Relaxed structures from a DFT study of HfS2 (P-3m1) with Br on 5.56% of the S sites (1.7×10²¹ cm⁻³); bulk layered crystal, periodic array of neutral dopants, at the undoped r2SCAN+rVV10 lattice

They can include metastable forms, forms that only their symmetry keeps from distorting, and reference structures, such as a clean host or a free molecule. Many lattices were held, and may come from another functional.

A doped cell (Hf9S17Br), relaxed in r2SCAN+rVV10 on the undoped crystal's lattice:
{"group": "R3m", "cell": {"a": 10.891, "c": 17.64}, "sites": [["Br", "3a", 0, 0, 0.0196], ["Hf", "9b", 0.2162, 0.4325, 0.7829], ["Hf", "9b", 0.2213, 0.1107, 0.4454], ["Hf", "9b", 0.2216, 0.4431, 0.4419], ["S", "3a", 0, 0, 0.3635], ["S", "3a", 0, 0, 0.6951], ["S", "9b", 0.109, 0.2181, 0.8606], ["S", "9b", 0.1099, 0.5549, 0.1927], ["S", "9b", 0.1099, 0.2197, 0.1922], ["S", "18c", 0.0021, 0.3348, 0.6966]]}
